First-principles data

1. matlockite-type SrClF (P4/nmm): revPBE volume per atom 21 Å³ per atom; vs observed: volume 19.74 Å³/atom (diffraction)
2. tetragonal KN3 (I4/mcm): DFT (PBE) volume per atom 17 Å³ per atom; vs observed: volume 16.62 Å³/atom (diffraction)
3. FeSi-type PdGa: PET-MAD (a learned potential that was trained on r2SCAN), at its own relaxed structure and not DFT's volume per atom 15 Å³ per atom; vs observed: volume 14.68 Å³/atom (295 K, diffraction)
4. PbCu2O2 (C2/c): DFT (PBE) volume per atom 16 Å³ per atom; vs observed: volume 15.08 Å³/atom (diffraction)